marcasite FeS2, +2% biaxial strain in the (001) plane | r²SCAN | calculated smallest valence-to-conduction band gap at the same k-point 1.542 eV
Ag3In4 (I4/mmm, no. 139), +3% biaxial strain in the (001) plane, other dimensions held | DFT-LDA | density of electronic states g(E) within roughly 0.2 eV on either side of the Fermi level 0.337 states/eV per atom | strain energy 14.93 meV atom⁻¹ | ⟨σ_∥⟩ (tension positive) 3.744 GPa
ordered PtS0.75Se1.25 (P3m1, no. 156), -0.8% biaxial strain in the (0001) plane | PBE+D3(BJ) | density of electronic states g(E) within roughly 0.4 eV on either side of the Fermi level 0.210 states/eV per atom | strain energy 1.576 meV atom⁻¹ | ⟨σ_∥⟩ (tension positive) -1.673 GPa
CsFeMo2O8 (P-3m1, no. 164) | GGA-PBEsol (remark: doubtful) | hole eff. mass (directional harmonic avg.) 3.006 m_e
Ca4In2Mn2O11 (P4/mmm, no. 123) | GGA-PBE (remark: not the ground state) | formation energy -2.0 eV per atom
β-Nb2N (P-31m, no. 162) | DFT-LDA | density of electronic states g(E) within roughly 0.2 eV on either side of the Fermi level 0.393 states/eV per atom
Pb2HgSn2Te5 (P4mm), -1% biaxial strain in the (001) plane | r²SCAN | calculated energy band gap 0.0 eV
cubic perovskite BiAlO3 | GGA-PBEsol | unit-cell parameter a 3.761 Å | ρ 8.864 g/cm3 | average nearest-neighbor distance ⟨d_NN⟩ 2.036 Å [expt.: BiAlO3 (perovskite, R3c): density 8.201 g/cm³ (from unit-cell volume)]
AuAgSn3 (C2), +2.4% shear strain between [001] and [010] | GGA-PBEsol | calculated energy band gap 0.0 eV
rock-salt HfC (Fm-3m, no. 225) | GGA-PBEsol (remark: without LO-TO splitting) | ω_max(Γ) 451 cm-1
Sr3Hf2SnO9 (P4/mmm, no. 123) | TPSS | V/N 14 A^3/atom
Ge2SiN4 (Pm), -2% uniaxial strain along [010] | DFT-LDA | d_max from N to its first coordination shell 1.856 Å | mean ε_trans 0.412 %
Ni2NF (P-4m2, no. 115) | revTPSS (remark: doubtful) | density of electronic states g(E) within roughly 0.2 eV on either side of the Fermi level 0.352 states/eV per atom
rock-salt InP (Fm-3m, no. 225) | r²SCAN | V/N 21 A^3/atom [expt.: InP (F-43m): volume 25.41 Å³/atom (diffraction)]
KInP2S7 (C2, no. 5), -2.25% biaxial strain in the (001) plane | HSE06@PBE | calculated smallest valence-to-conduction band gap at the same k-point 2.992 eV
Pb2CuO3 (Immm, no. 71) | GGA-PBEsol | V/N 15 A^3/atom
YZrS2 (R-3m, no. 166), at 6 GPa | CHGNet 0.3.0 (machine-learned potential) | V/N 18 A^3/atom
ordered Ge0.9Si0.1 (R3m, no. 160) | DFT-LDA | unit-cell parameter a 3.958 Å | c 48.40 Å | ρ 5.173 g/cm3 | average nearest-neighbor distance ⟨d_NN⟩ 2.415 Å | shortest center-to-vertex distance in the Si coordination polyhedron 2.381 Å | d_max from Si to its first coordination shell 2.408 Å
Li4Rh2HgPb (R3m, no. 160), on the lattice of Li4Rh2ZnPb | GGA-PBE | density of electronic states g(E) within roughly 0.2 eV on either side of the Fermi level 0.343 states/eV per atom
galena (PbS) | GGA-PBEsol | G_Hill 33.19 GPa | VRH Young's modulus 84.15 GPa | C11 149.4 GPa | C12 15.79 GPa | C44 19.93 GPa [expt.: shear modulus 31.9 GPa (295 K, Voigt-Reuss-Hill average of measured elastic constants), Young's modulus 68.95 GPa (polycrystal, resonant ultrasound spectroscopy), C11 127 GPa (rock salt, 300 K), C12 29.8 GPa (cubic), C44 24.8 GPa (galena, single crystal, 298 K)]
Ni2Ge3 (P-3m1, no. 164) | GGA-PBEsol | bulk modulus B_0 129 GPa
Ge2As2STe4 (Cm, no. 8) | PET-OMat-S (machine-learned potential) | formation energy 0.0 eV per atom
VSe2, 2D sheet, +2% biaxial strain in its plane | GGA-PBEsol | maximum local spin moment 0.942 Bohr magnetons | strain energy 8.176 meV atom⁻¹ | mean in-plane stress (σ_xx + σ_yy)/2 (negative in compression) 2.186 N/m
VN (P63/mmc) | GGA-PBE | formation energy -1.1 eV per atom [expt.: VN (Fm-3m): formation enthalpy -52 kcal/mol (298 K)]
ordered Hf0.25Zr0.5Ti0.25O2 (C222, no. 21) | PET-OMAD-S (machine-learned potential) | V/N 13 A^3/atom
β-Sn-type InSb, +0.8% biaxial strain in the (001) plane | r²SCAN | density of electronic states g(E) within roughly 0.2 eV on either side of the Fermi level 0.395 states/eV per atom | mean Fermi velocity ⟨v_F⟩ 12.37 10⁵ m/s | ⟨σ_∥⟩ (tension positive) 0.991 GPa
Ti5Ge3 (P63/mcm, no. 193), +3% uniaxial strain along [0001], other dimensions held | GGA-PBEsol | density of electronic states g(E) within roughly 0.4 eV on either side of the Fermi level 0.793 states/eV per atom | strain energy 11.17 meV atom⁻¹ | longitudinal stress in uniaxial tension (+) or compression (−) 7.327 GPa
Hf2Si2PI (P4mm, no. 99) | PET-OMAD-S (machine-learned potential) | formation energy -0.7 eV per atom
BiPTe2 (P3m1, no. 156) | MACE-MPA-0+D3(BJ) (machine-learned potential) | G_Hill 14.26 GPa | VRH Young's modulus 38.58 GPa | C11 67.89 GPa | C12 30.86 GPa | C13 36.00 GPa | C33 53.05 GPa
VNbSe4 (Cmmm), +2% biaxial strain in the (001) plane | GGA-PBEsol | V/N 22 A^3/atom
Sc2TaVO8 (I-4, no. 82), -3% biaxial strain in the (001) plane | r²SCAN (remark: doubtful) | hole eff. mass (directional harmonic avg.) 2.251 m_e | strain energy 26.81 meV atom⁻¹
Li3Zn (Fm-3m) | PW91 | C44 21.15 GPa | isotropic Poisson ratio (VRH) 0.334